{"formula": "Au2Si3Bi", "sg": "Pmma, No. 51", "xc": "r2SCAN", "atomic volume [Å3/atom]": 21.6}
{"formula": "TiRu2P3", "sg": "P21/c, No. 14", "case": "no spin", "xc": "r²SCAN+rVV10", "atomic volume [Å3/atom]": 13.8}
{"formula": "NiGe6", "sg": "P21", "xc": "r2SCAN", "atomic volume [Å3/atom]": 20.1}
{"formula": "TiZnSn6", "sg": "P-3, No. 147", "xc": "r2SCAN", "atomic volume [Å3/atom]": 29.8}
{"formula": "cubic Laves phase ScFe2", "xc": "r2SCAN", "atomic volume [Å3/atom]": 14.5, "experiment": "volume 14.53 Å³/atom (diffraction)"}
{"formula": "Ag2HfGeO5", "sg": "Pnma, No. 62", "xc": "r2SCAN", "atomic volume [Å3/atom]": 13.2}
{"formula": "Ru3Ge2", "sg": "P21/m", "xc": "r2SCAN", "atomic volume [Å3/atom]": 13.7}
{"formula": "SrRh2Ge4", "sg": "Pnma, No. 62", "xc": "r2SCAN", "atomic volume [Å3/atom]": 18.9}